As₂Te₃, two-dimensional crystal, -0.75% uniaxial strain along a shortest lattice vector | DFT-PBEsol | ionization potential 4.7 eV
Na₃BrI₂ (P4/mmm, no. 123) | DFT (LDA) | volume 28 Å³/atom
InGaO3 (R32) | DFT-PBEsol | volume 11 Å³/atom [measured: InGaO3 (P63/mmc): volume = 11.42 Å³/atom (diffraction)]
θ-TaN (P6̄m2, no. 187), +2.4% biaxial strain in the (0001) plane, other dimensions held | DFT-PBEsol (remark: without LO-TO splitting) | highest zone-center phonon 509 cm-1
AlInN₂ (P3m1, no. 156) | DFT-r2SCAN | volume 13 Å³/atom
GeBi₂SeTe₃ (Imm2, no. 44) | DFT-PBE (remark: without LO-TO splitting) | highest zone-center phonon 207 cm-1
ZrSn3S8, sheet | DFT-r2SCAN | electron effective mass 0.37 m_e
Ca2ZrSnO6 (P4/mmm) | HSE06@PBE | calculated band gap 4.1 eV
RuHfSr₂O₆ (C2/m, no. 12), +2% biaxial strain in the (001) plane | MACE-MPA-0 (machine-learned potential) | volume 14 Å³/atom
Ti₃WSi₄ (Pmm2, no. 25), -1% uniaxial strain along [001] | DFT-r2SCAN | energy relative to the unstrained cell 0.708 meV/atom | uniaxial stress, positive in tension -1.192 GPa
SnSi₃O₈ (C2/m, no. 12), -2% uniaxial strain along [010] | HSE06@PBE | calculated smallest direct gap 5.273 eV
Pb₂SSe (R3̄m, no. 166), +4.5% biaxial strain in the (0001) plane, other dimensions held | DFT-PBE (remark: without LO-TO splitting) | highest zone-center phonon 161 cm-1
Ni₄PtCoFe₂ (Pmm2, no. 25) | DFT-PBEsol | lattice constant a 3.563 Å | lattice constant b 3.607 Å | lattice constant c 7.022 Å | density 11.05 g/cm³ | mean distance to the nearest neighbour 2.469 Å
NbTiN₂ (P4/mmm, no. 123), +1.6% biaxial strain in the (110) plane | DFT-r2SCAN | density of states within about 0.2 eV of the Fermi level 0.488 states/eV per atom | energy relative to the unstrained cell 11.28 meV/atom | mean in-plane stress, positive in tension 10.92 GPa
Zn₂STe (P3m1, no. 156), at 1.5 GPa | Stillinger-Weber (force field) | lowest optical phonon at the zone centre (negative if imaginary) 84.90 cm⁻¹
Ge₃SiO₈ (C2/m, no. 12), -2.4% uniaxial strain along [001] | DFT-PBEsol | hole mass (harmonic mean over directions) 1.403 m_e | energy relative to the unstrained cell 3.534 meV/atom | uniaxial stress, positive in tension -4.977 GPa
WMoAl10 (P312), +6.75% shear strain between [11-20] and [1-100] | DFT-PBE (remark: doubtful) | energy relative to the unstrained cell 18.56 meV/atom
PtCoRuSi₆ (P3̄m1, no. 164), P-3m1 order with 33% unlike pairs | revPBE | density of states within about 0.4 eV of the Fermi level 0.340 states/eV per atom
α-SnSe (Pnma), +2.4% shear strain between [001] and [100] | r²SCAN+rVV10 | lowest optical phonon at the zone centre (negative if imaginary) 32.77 cm⁻¹
TiZrPb₂O₆ (R3m, no. 160) | rSCAN (remark: doubtful: it includes the strain energy of another functional's geometry) | energy relative to the I4mm structure -0.13 meV/atom
TlAgSe₂ (P3m1, no. 156) | revPBE | density of states within about 0.2 eV of the Fermi level 0.264 states/eV per atom | mean Fermi velocity 2.619 10⁵ m/s
Pb2ZrHfO6 (Fm-3m) | LAK | calculated smallest direct gap 2.942 eV
MoReTe4 (P-6m2), at 1 GPa | DFT (LDA) | magnetic moment 0.1 μB/atom
CuPt-type GaInP₂, -1% biaxial strain in the (0001) plane | LDA (VWN) | calculated smallest direct gap 0.386 eV [measured: unstrained GaInP2 (R3m): band gap = 1.8 eV (spontaneously ordered sample, approximate value)]
NiCo₂Fe₃ (P3̄m1, no. 164) | vdW-DF2 (remark: doubtful: it includes the strain energy of another functional's geometry) | formation energy 0.0 eV/atom
Au₄Cr (I4/m, no. 87), +0.5% uniaxial strain along [100] | DFT-PBE | lattice constant c 4.073 Å | density 16.02 g/cm³ | mean distance to the nearest neighbour 2.876 Å | shortest distance from Cr to its first shell of neighbours 2.886 Å | longest distance from Cr to its first shell of neighbours 2.926 Å | mean transverse strain -0.205 %
BeSO4 (I-4) | MACE-MPA-0 (machine-learned potential) | bulk modulus 30 GPa
α-Zn3P2 (P42/nmc), -1% uniaxial strain along [110] | HSE06@PBE | calculated band gap 1.0 eV [measured: unstrained Zn3P2 (P42/nmc): band gap = 1.5 eV (300 K, direct)]
wurtzite GaAs, +3.6% uniaxial strain along [11-20], other dimensions held | DFT-PBE | lowest optical phonon at the zone centre (negative if imaginary) 55.69 cm⁻¹
Pb5SnS3Se3 (Cm) | LDA (VWN) (remark: doubtful: the gap is so narrow that the bands may be crossed or inverted) | calculated smallest direct gap 0.048 eV
CoCd₃Se₂S₂ (Amm2, no. 38), spins ferromagnetic | DFT-PBE | magnetic moment 0.4 μB/atom
GaInLu₂O₆ (P3̄m1, no. 164) | DFT-PBE | density 7.750 g/cm³ | mean distance to the nearest neighbour 2.141 Å | lattice constant a 3.495 Å | lattice constant c 12.77 Å | mean distance from the Lu site to its 5 nearest neighbours 2.101 Å